Calculated properties

At the DFT-r2SCAN level, the (01-12) facet of Chevrel-phase Mo₆TlSe₈ shows a WF of 5.19 eV.
At the r2SCAN+rVV10 level, 1T-PtSe2 in P-3m1 shows a magnetic moment per atom of 0.00 μ_B/atom.
According to PET-MAD, on a structure that it relaxed and DFT didn't, the (110) facet of Ga₅Pd in I4/mcm, tetragonal has a ΔE_ads of C* (MLFF energy, MLFF-optimised geometry) of 3.22 eV, an adsorption energy E_ads of CH₃ (structure optimized and energy computed with a machine-learning interatomic potential) of 0.28 eV and a ΔE_C* − ΔE_CH₃* (ML potential, structure optimized with the same potential) of 2.94 eV.
According to DFT-r2SCAN, the (100) facet of Sc₈AgK₇Cl₁₆F₁₆ in Fmm2, orthorhombic has a specific surface energy of 0.41 J/m2.
At the DFT-r2SCAN level, cubic perovskite CsCaF3 in Pm-3m shows a cell volume per atom of 18.4 Å3/atom.
At the DFT-r2SCAN level, AgCdSb2O7 in Imma shows a magnetic moment per atom of 0.00 μ_B/atom.
At the a hybrid's calculation of manganese's light (HSE06 ΔSCF on r2SCAN+U's structure, scaled to measurement) level, Ca3(CN2)S2 in C2/m shows a Mn²⁺ emission energy of 2.05 eV.
At the DFT-r2SCAN level, the (001) facet of Ir₂CsB₂ in I4/mmm, tetragonal shows a specific surface energy of 0.30 J/m2.
At the DFT-r2SCAN level, VNb₄Si₃ in P-31m, trigonal shows a computed Eg of 0.00 eV.
At the DFT-r2SCAN level, Si: the Si(001) surface with 1 N, 2 O and 2 H added, structure b22044 shows a total energy change from the initial state of -1.19 eV.
According to HSE06+D3, PbMgI4 in C2/m has a formation energy from the elements of -0.92 eV per atom.
At the r2SCAN+rVV10 level, BiPtSb in P2₁3, cubic shows a formation energy from the elements of -0.39 eV per atom.
At the VASP (HSE06 single points, Freysoldt) level, HfO₂ with an O vacancy on a threefold site next to Sr (Δμ(O) = −4.5 eV) shows a trap depth of the first electron of 1.59 eV, a vertical excitation energy of the first trapped electron to the conduction band edge of 2.68 eV, an effective U of 0.981 eV and an E_bind of 1.96 eV.
At the DFT-HSE06 level, Ba₆Sb₄O₉ in P3m1, trigonal shows a computed Eg of 1.51 eV.
According to DFT-r2SCAN, Mo₂AcCsO₈ in I4/m, tetragonal has a calculated density of 5.13 g/cm^3, an energy above the convex hull of competing phases of 6 meV per atom and an E_coh of 5.80 eV per atom.
At the DFT-HSE06 level, vacancy-ordered double perovskite Rb₂TeBr₆ in Fm-3m, cubic shows a computed Eg of 2.42 eV. When Rb2TeBr6 (Fm-3m) is measured, the optical gap is 2.07 eV (powder, UV-visible absorption edge).